At the r²SCAN level, a (110)-oriented surface of Sm-Tl compound SmTl (space group Pm-3m, cubic) (5.5 Å film) shows a maximum atom-resolved spin moment of 5.505 μB.

According to PBEsol, Ga2MnS3Te (space group P1, triclinic) has a maximum atom-resolved spin moment of 4.086 μB.

According to AM05, a neutral F interstitial defect in Ba4P2S (space group I41/amd, tetragonal) (28-atom cell) (remark: doubtful: differences from other cells or methods may come from unequal k-meshes, smearings or other settings) has a maximum atom-resolved spin moment of 0.126 μB.

At the r²SCAN level, C replacing N in ordered Sc0.5In0.5N (space group P-4m2, tetragonal) (1 in 16) (remark: doubtful) shows a maximum atom-resolved spin moment of 0.599 μB.

At the PBEsol level, Sb replacing Sn in magnesium hexafluorostannate (space group R-3, rhombohedral) (1 in 4) (remark: doubtful: differences from other cells or methods may come from unequal k-meshes, smearings or other settings) shows a maximum atom-resolved spin moment of 0.229 μB.

According to PBEsol, the (010) surface of SrVO3 (space group P21/m) (5.9 Å film) has a maximum atom-resolved spin moment of 0.814 μB.

According to r2SCAN+D3(BJ), the copper rhodium fluoride CuRhF6 (space group P-31c, trigonal) has a maximum atom-resolved spin moment of 1.003 μB.

At the BEEF-vdW level, HMnOCl (space group Cmc21, orthorhombic) shows a maximum atom-resolved spin moment of 4.497 μB.

Experimentally, VMoO5 (P4/n) has an ordered moment of 0.41 μB (for V, 2 K, neutron powder diffraction). According to HSE12, vanadyl molybdate (space group P4/n, tetragonal) has a maximum atom-resolved spin moment of 0.752 μB.

According to LDA+U, a 2D sheet of gold cobalt fluoride AuCoF6 has a maximum atom-resolved spin moment of 3.013 μB.

According to PBEsol, BaFe2F8 (space group C2) has a maximum atom-resolved spin moment of 3.923 μB.

According to PBEsol+SOC, inverse spinel CuGa2O4 (space group Imma) has a maximum atom-resolved spin moment of 0.606 μB and a largest orbital moment magnitude on any atom of 0.109 μB.

According to r²SCAN, the actinium iron nitride Ac2FeN3 (space group Immm, orthorhombic) has a maximum atom-resolved spin moment of 2.498 μB.

According to HSE06, a (110)-oriented surface of rubidium manganese copper telluride Rb2MnCu2Te4 (space group C2/m, monoclinic) (7.6 Å film) has a maximum atom-resolved spin moment of 4.143 μB.

According to PBEsol, the Gd2OS2 (010) surface (space group P21/c, monoclinic) (10.4 Å film) has a maximum atom-resolved spin moment of 6.852 μB.

At the r²SCAN level, a neutral N vacancy (next to 3 Al and 1 Y) in YGaAl6N8 (space group P-42m) (32-atom cell) shows a maximum atom-resolved spin moment of 0.073 μB.

According to vdW-DF2, a 2D sheet of rhombohedral chromium(III) iodide (2 layers) has a maximum atom-resolved spin moment of 3.072 μB.

At the r2SCAN+rVV10 level, Mn6Ca3SI17 (space group Cm, monoclinic) shows a maximum atom-resolved spin moment of 4.635 μB.

According to LDA, a (010) film of Ca2MnO4 (about 14 Å thick (on the ordered crystal's own axes)) has a maximum atom-resolved spin moment of 2.997 μB.

At the HSE06 level, the vanadium indium oxide V3InO6 (space group R3, rhombohedral) shows a maximum atom-resolved spin moment of 1.894 μB.

According to r²SCAN, a (100)-oriented surface of Yb-Co compound Yb3Co (space group Pnma, orthorhombic) (3.6 Å film) has a maximum atom-resolved spin moment of 1.442 μB.

According to r²SCAN, a neutral Na vacancy (site 1 of 2) in sodium lithium thallium chloride Na2LiTlCl6 (space group R3, rhombohedral) (40-atom cell) (remark: doubtful: the cell's symmetry or starting geometry may have kept it from a lower structure) has a maximum atom-resolved spin moment of 0.149 μB.

At the PBEsol+SOC level, the potassium gadolinium sulfide KGdS2 (space group R-3m, rhombohedral) shows a maximum atom-resolved spin moment of 6.734 μB and a largest orbital moment magnitude on any atom of 0.031 μB.

At the HSE12s level, a (010)-oriented surface of lanthanum zinc iridium oxide La2ZnIrO6 (space group P21/c, monoclinic) (8.6 Å film) shows a maximum atom-resolved spin moment of 0.601 μB.